DFT results

* ZrPtS4 [P2/c], at 2 GPa: PBE+D3(BJ) direction-averaged hole mass m_h (harmonic mean) 0.607 m0
* trigonal AlBN2 [P3m1], -1.5% biaxial strain in the (0001) plane: GGA-PBEsol volume per atom 8 Å3/atom
* rhombohedral Li2O6TeZr [R3], +1.6% biaxial strain in the (0001) plane: GGA-PBE static k value 26
* hexagonal indium monotelluride (InTe) [P6_3/mmc], -3.6% biaxial strain in the (0001) plane: LDA calculated bandgap 0.3 eV; vs experimental value: InTe (P63/mmc): band gap 1.8 eV (film, 2 layers, scanning tunnelling spectroscopy)
* cubic cobalt chromite (CoCr2O4) [F-43m], -2.25% biaxial strain in the (111) plane, other dimensions held: GGA-PBE largest single-site spin moment (m_max) 2.803 μB, E(ε) − E(0) 15.32 meV/atom, average in-plane stress (tensile positive) -10.42 GPa
* monoclinic tantalum niobium oxide (TaNbO5) [Pm], -2% biaxial strain in the (001) plane: r²SCAN (remark: doubtful) direction-averaged hole mass m_h (harmonic mean) 2.232 m0
* C40 TaSi2 [P6222]: r2SCAN+SOC average DOS within approximately ±0.2 eV of the Fermi level 0.329 states/eV per atom
* monoclinic indium gallium aluminum arsenide (InGa2AlAs4) [Cm]: TASK calculated bandgap 1.8 eV